First-principles data

Q: What does CHGNet 0.3.0 (machine-learned potential) give for Y2NiZnO6 (R-3)?
A: The frequency of the lowest Γ-point optical mode (negative values denote imaginary frequencies) is 129.3 cm-1.

Q: What does DFT-LDA give for a Mn-for-Ti substitution in C15 Cr₂Ti (1 in 8) (remark: doubtful)?
A: The substitutional energy is 1.3 eV.

Q: What does DFT (r2SCAN) give for trigonal CsGeSbBr₆ (112̄0) (P312, #149) (7.2 Å film)?
A: The ionisation energy is 6.5 eV.

Task: estimate the rev-vdW-DF2 result for a freestanding sheet of rhombohedral BiSbSe₂Te (R3m, #160) (1 layer).
Answer: ionisation energy 5.8 eV

Q: What does DFT (r2SCAN) give for tetragonal Ni₄YP₂ (001) (P4₂/mnm, #136) (8.9 Å film)?
A: The workfunction is 4.1 eV.

Q: What does DFT-LDA give for CaGa2As2O7 (R32)?
A: The theoretical band gap is 3.9 eV.

Task: estimate the DFT (r2SCAN) result for orthorhombic InBi₃Te₆ (Cmc2₁, #36).
Answer: mean atomic volume 36 Å³ per atom

Task: estimate the DFT (r2SCAN) result for a neutral In interstitial in RaIn2P2 (P63/mmc) (30-atom cell) (remark: doubtful).
Answer: total spin magnetic moment of the cell 0.328 μ_B and largest atomic spin magnetic moment 0.006 μ_B

Q: What does hybrid DFT (HSE06) give for monoclinic HgAg₂GeS₃Te (010) (Cm, #8) (12.0 Å film)?
A: The conduction band minimum below the vacuum level is 4.6 eV.

Task: estimate the DFT (PBEsol) result for a neutral Br-site vacancy (3-fold site) in monoclinic SrClBr (Pm, #6) (24-atom cell).
Answer: total spin magnetic moment of the cell 1 μ_B and largest atomic spin magnetic moment 0.038 μ_B

Task: estimate the DFT-LDA result for a freestanding sheet of orthorhombic ZrSSe (Pmn2₁, #31) (3 layers).
Answer: conduction-band effective mass 0.67 m_0

Q: What does MACE-MPA-0 (machine-learned potential) give for orthorhombic FeMnB₃ (Cmcm, #63) (remark: without LO-TO splitting)?
A: The maximum zone-center phonon frequency (no LO-TO splitting) is 826 cm-1.

Q: What does hybrid DFT (HSE06) give for trirutile-type NiSb₂O₆ (100) (9.3 Å film)?
A: The theoretical band gap is 2.6 eV.
In the lab, NiSb2O6 (tetragonal trirutile, P42/mnm) shows a band gap of 3.2 eV (powder, nanostructure, UV-vis absorption).

Task: estimate the PET-OMAD-S (machine-learned potential) result for monoclinic Cd₄CaSr₃P₆ (Cm, #8).
Answer: G_VRH 33.29 GPa, VRH Young's modulus 83.01 GPa, highest zone-center phonon frequency of the computed cell 411.4 cm-1, mixing energy relative to Sr₂Cd₂P₃ and Ca₂Cd₂P₃ in the C2/m structure 8.263 meV atom⁻¹, Poisson's ratio (Voigt–Reuss–Hill average) 0.247 and polycrystalline P-wave velocity 4.533 km/s

Task: estimate the DFT (PBEsol) result for a neutral Pd-site vacancy in tetragonal AlPdFeHf (I4̄m2, #119) (32-atom cell).
Answer: avg. 1NN radial relaxation around the defect (+ outward, − inward) -0.132 angstrom and maximum host-atom displacement 0.294 angstrom

Task: estimate the TM result for an Ag-for-Pd substitution (site 3 of 3) in monoclinic Pd₃Fe (C2/m, #12) (1 in 24).
Answer: DOS near EF (about ±0.4 eV) 0.801 states/eV per atom, DOS spin polarization near EF -42.48 %, total spin magnetic moment of the cell 33.5 μ_B and largest atomic spin magnetic moment 3.323 μ_B

Task: estimate the DFT (r2SCAN) result for orthorhombic Rh₃IrV₆ (Amm2, #38).
Answer: D_calc 9.868 g cm⁻³, average nearest-neighbor distance 2.525 angstrom, length of lattice vector a 4.159 angstrom, b-axis length 4.167 angstrom, lattice parameter c 15.66 angstrom and average bond length from Rh to its 4 closest atoms 2.520 angstrom

Task: estimate the DFT (r2SCAN) result for monoclinic RhV₄ (001) (C2/m, #12) (13.1 Å film).
Answer: specific surface energy 3.0 J m⁻²

Task: estimate the DFT (r2SCAN) result for the (100) surface of ZrAuCu (I4mm) (6.8 Å film).
Answer: DOS near EF (about ±0.2 eV) 0.800 states/eV per atom

Task: estimate the hybrid DFT (HSE06) result for orthorhombic PbO (100) (P2₁2₁2₁, #19) (7.9 Å film).
Answer: theoretical band gap 2.6 eV
As measured, bulk PbO (phase not stated) has a band gap of 1.9 eV (298 K).

Task: estimate the rVV10 result for monoclinic PdGeSe₃ (C2/m, #12).
Answer: theoretical maximum gap around the Fermi energy 0.535 eV and theoretical occupied-unoccupied gap 0.535 eV

Task: estimate the optPBE-vdW result for a Sn-for-Mn substitution in MnNaSi₂O₆ pyroxene (1 in 4).
Answer: theoretical occupied-unoccupied gap 0.223 eV

Q: What does SCAN+rVV10 give for orthorhombic ZnNi₃Co₃Ru (Fmm2, #42)?
A: The total magnetic moment per atom is 1.0 μ_B/atom.

Q: What does DFT (r2SCAN) give for tetragonal Pt₉FeZr₂ (P4/mmm, #123) (remark: not the ground state)?
A: The DOS near EF (about ±0.4 eV) is 0.480 states/eV per atom, the DOS spin polarization near EF is -25.42 % and the largest atomic spin magnetic moment is 3.707 μ_B.